Computed values

Zr8TaW in No. 2 was studied in PET-OMat-S (machine-learned potential), where its Debye temperature Θ_D from the average sound velocity equals 196.6 K. Within GGA-PBEsol, In2B2P3Sb in No. 160 is found to have a Debye temperature Θ_D from the average sound velocity of 363.9 K. HfRu2TiO8 in No. 35 was studied in GGA-PBEsol, where its Debye temperature Θ_D from the average sound velocity equals 561.0 K. Within HSE, V5Pd in No. 65 is found to have a Debye temperature Θ_D from the average sound velocity of 450.4 K. Within HSE, CsAg2Cl2I in No. 11 is found to have a Debye temperature Θ_D from the average sound velocity of 74.29 K. ScAuO2 in No. 166 was studied in GGA-PBEsol, where its Debye temperature Θ_D from the average sound velocity equals 323.0 K. post-perovskite calcium ruthenium trioxide was studied in PET-OMAD-S (machine-learned potential), where its Debye temperature Θ_D from the average sound velocity equals 556.6 K. As measured, it has a Debye temperature of 607 K (polycrystal, calorimetric, low-temperature heat capacity). Within GGA-PBEsol, HgCd2S2Se in Imm2 is found to have a Debye temperature Θ_D from the average sound velocity of 185.0 K. Zn4SSe2Te in No. 121 was studied in LDA, where its Debye temperature Θ_D from the average sound velocity equals 285.1 K. Within HSE, BaMgAsBr in P4/nmm is found to have a Debye temperature Θ_D from the average sound velocity of 207.0 K. Within r²SCAN, Ti2MoSi6 in C222 is found to have a Debye temperature Θ_D from the average sound velocity of 752.5 K. Within HSE, CsNaTe in No. 187 is found to have a Debye temperature Θ_D from the average sound velocity of 136.0 K.